crystal  space group  system  functional  remark  atomic volume [Å3/atom]  lab value
monoclinic Mg2Hg4S3Se3  P2/m, No. 10  -  r2SCAN  -  22  -
tetragonal KCo2As2  I4/mmm, No. 139  -  r2SCAN  -  19  -
cubic V  Pm-3n, No. 223  -  BEEF-vdW  -  14  V (Im-3m): volume 13.82 Å³/atom (diffraction)
tetragonal K2PdH2  I4/mmm, No. 139  -  optB86b-vdW  -  20  -
SnPb4S2Te3  Cm  -  SevenNet-0 (machine-learned potential)  -  32  -
monoclinic Hf2ZrTi3N6  C2/m, No. 12  -1.6% uniaxial strain along [100]  HSE06  -  10  -
tetragonal Ag2CdPbO4  I-42m, No. 121  -  SevenNet-0 (machine-learned potential)  -  18  -
In2Al3PAs4  I-4m2  -  PET-MAD-S 1.6 (machine-learned potential)  -  24  -
AgCuHgSnTe4  I-4  at 2 GPa  PET-OMAD-S (machine-learned potential)  -  30  -
tetragonal W2Ir3Zn  P4/mmm, No. 123  -  PBEsol  -  14  -
trigonal HgSe  P3221, No. 154  -  LDA  -  24  HgSe (F-43m): volume 28.15 Å³/atom (diffraction)
cubic MgY3N  Pm-3m, No. 221  -1.5% biaxial strain in the (001) plane  optB86b-vdW  -  22  -
α′-Ag3In  Pm-3m, No. 221  -  OFR2  -  18  volume 17.79 Å³/atom (diffraction)
monoclinic Ag3Cu2  C2/m, No. 12  -  PBEsol  -  15  -
orthorhombic Sn2GeSi  Pmm2, No. 25  +0.75% biaxial strain in the (001) plane  PBEsol  -  28  -
monoclinic ScTaO4  P21/c, No. 14  -  HSE06  -  12  -
orthorhombic Pb3SeTe2  Immm, No. 71  -  r2SCAN  -  33  -
NaAuF4  I4/mcm  -  HSE06  -  14  volume 13.90 Å³/atom (diffraction)
rhombohedral IrCu  R-3m, No. 166  -  PBEsol  -  13  -
trigonal CsCdGaCl6  P312, No. 149  -  r2SCAN  -  32  -
RuIrAu2  I-4m2  -  HSE06  -  15  -
trigonal Ba2AgAu  P3m1, No. 156  -  MACE-MPA-0 (machine-learned potential)  -  46  -
tetragonal Fr2AgScBr2Cl4  I4/mmm, No. 139  -  PBEsol  -  29  -
tetragonal NiCu4  I4/m, No. 87  +2.4% biaxial strain in the (001) plane  LDA  -  11  -
CsPSSe2  Immm  -0.8% uniaxial strain along [100]  PET-OMAD-S (machine-learned potential)  -  32  -
BaAu2GaGe  I-4m2  -1.5% biaxial strain in the (110) plane  r²SCAN+SOC  -  23  -
tetragonal KRbLi2Te2  P4mm, No. 99  -  r2SCAN  -  31  -
tetragonal RbMgCsF4  I4mm, No. 107  -  rev-vdW-DF2  -  18  -
trigonal GeZr2S3Se3  P3m1, No. 156  +0.75% biaxial strain in the (10-10) plane  rVV10  -  24  -
orthorhombic TaPd2Al  Cmmm, No. 65  -  OFR2  -  15  -
SrO4Cl2  Ccce  -  vdW-DF-cx  doubtful: it relaxed to a cell whose proportions differ from the given one's by over 8%  16  volume 16.28 Å³/atom (293 K, diffraction)
TiNbMoZn  P4mm  -3% uniaxial strain along [001]  N12  -  16  -